DFT results

When V3SeS3 (space group Cm) is calculated with PBEsol, the magnetic moment is 0.26 Bohr magnetons per atom.
We ran r2SCAN on the AlCr4V (101) surface (space group P4/mmm, #123) (t_film = 10.9 Å) (remark: doubtful) and found that its magnetic moment is 0.40 Bohr magnetons per atom.
We ran HSE06 on the ReK3H6 (110) surface (space group Fm-3m, #225) (t_film = 9.0 Å) and found that its magnetic moment is 0.07 Bohr magnetons per atom.
When Fe5Cr3V (space group Imm2, #44) is calculated with r2SCAN (remark: doubtful), the magnetic moment is 1.03 Bohr magnetons per atom.
We ran r2SCAN on Ni5PtCo (space group R3m, #160) and found that its magnetic moment is 0.83 Bohr magnetons per atom.
We ran r²SCAN+rVV10 on the BiCoTlCl6 (11-20) surface (space group P312, #149) (t_film = 10.0 Å) and found that its magnetic moment is 0.33 Bohr magnetons per atom.
When a thin (110)-oriented layer of RuV (thickness of about 8 Å, with substitution of the outermost Ru by Fe) is calculated with r2SCAN (remark: doubtful), the magnetic moment is 0.07 Bohr magnetons per atom.
We ran r²SCAN+D3(BJ) on the VTa3N4 (11-20) surface (space group P-6m2, #187) (t_film = 5.8 Å) and found that its magnetic moment is 0.05 Bohr magnetons per atom.
We ran HSE06 on the PdGdSb (10-10) surface (space group P6_3mc, #186) (t_film = 7.9 Å) and found that its magnetic moment is 2.33 Bohr magnetons per atom.
We ran HSE06 on the InIr2O6 (11-20) surface (space group P-31m, #162) (t_film = 7.7 Å) (remark: doubtful: the cells may differ in a second way, such as a distortion that only some of them made, so their differences needn't come from the stated change) and found that its magnetic moment is 0.19 Bohr magnetons per atom.
When the (101) surface of La3Cr2N6 (space group I4/mmm) (11.2 Å film) is calculated with HISS (remark: doubtful), the magnetic moment is 0.27 Bohr magnetons per atom.
We ran r2SCAN on Fe8Co6MnNi (space group Fmmm) and found that its magnetic moment is 2.39 Bohr magnetons per atom.
When the L12 Mn3Sb (111) surface (space group Pm-3m, #221) (t_film = 8.7 Å) is calculated with LDA, the magnetic moment is 2.05 Bohr magnetons per atom.
We ran r2SCAN on the O3-type sodium cobalt oxide (11-20) surface (t_film = 4.3 Å) (remark: doubtful: the run may have ended in a false, metastable or unconverged electronic or spin state) and found that its magnetic moment is 1.00 Bohr magnetons per atom.
We ran HSE12 on the (001) surface of MnAl2Ge (space group Cmcm) (11.8 Å film) and found that its magnetic moment is 0.68 Bohr magnetons per atom.
When the PdPt4Fe5 (101) surface (space group P4/mmm, #123) (t_film = 10.6 Å) is calculated with LDA, the magnetic moment is 1.69 Bohr magnetons per atom.
We ran PBEsol on InMoO4 (space group P2_1/c, #14) and found that its magnetic moment is 0.17 Bohr magnetons per atom.
When the CoFeSi (10-10) surface (space group P-62m, #189) (t_film = 20.3 Å) is calculated with PBEsol, the magnetic moment is 0.92 Bohr magnetons per atom.
We ran r²SCAN+D3(BJ)-ATM on VTi2Hf2Se10 (space group C2/m, #12) and found that its magnetic moment is 0.09 Bohr magnetons per atom.
When a two-dimensional crystal of VHf2S4Te2 (space group C2/m, #12) (layer count 1) is calculated with PBEsol+SOC, the magnetic moment is 0.17 Bohr magnetons per atom.
We ran AM05 on the (110) surface of CrRu5Al4 (space group P4/mmm) (8.4 Å film) and found that its magnetic moment is 0.14 Bohr magnetons per atom.
We ran PBEsol+SOC on the (110) surface of ScCo (space group Pm-3m) (6.5 Å film) (remark: doubtful) and found that its magnetic moment is 0.03 Bohr magnetons per atom.
We ran r2SCAN on the Co3Ti (0001) surface (space group R-3m, #166) (t_film = 6.1 Å) (remark: doubtful) and found that its magnetic moment is 0.79 Bohr magnetons per atom.
We ran r2SCAN on the RuPbTeO6 (11-20) surface (space group P312, #149) (t_film = 7.9 Å) and found that its magnetic moment is 0.07 Bohr magnetons per atom.
When the Ni3Pd (10-10) surface (space group R-3m, #166) (t_film = 5.9 Å) is calculated with PBEsol, the magnetic moment is 0.62 Bohr magnetons per atom.
We ran optB88-vdW on CaIrO3 (calcium iridate) (space group R-3, #148) and found that its magnetic moment is 0.14 Bohr magnetons per atom. In experiments on CaIrO3 (Cmcm), the saturation moment per atom is 0.008 μB (polycrystal, 5 K, SQUID magnetometry).
We ran HSE06 on Pt3Fe2Mo (space group P4/mmm, #123) and found that its magnetic moment is 1.24 Bohr magnetons per atom.
When the (010) surface of LaCrS3 (space group Pnma) (5.7 Å film) is calculated with r2SCAN, the magnetic moment is 0.60 Bohr magnetons per atom.
We ran r2SCAN on Co3FeB2 (space group Fmm2, #42) and found that its magnetic moment is 1.09 Bohr magnetons per atom.
When the hcp nickel (10-11) surface (space group P6_3/mmc, #194) (t_film = 9.4 Å) is calculated with PBEsol, the magnetic moment is 0.65 Bohr magnetons per atom.
When CuScYS2Te2O14 (space group P1, #1) is calculated with r2SCAN, the magnetic moment is 0.05 Bohr magnetons per atom.
When the L12 Pt3Mn (311) surface (t_film = 3.5 Å) is calculated with r2SCAN, the magnetic moment is 1.26 Bohr magnetons per atom.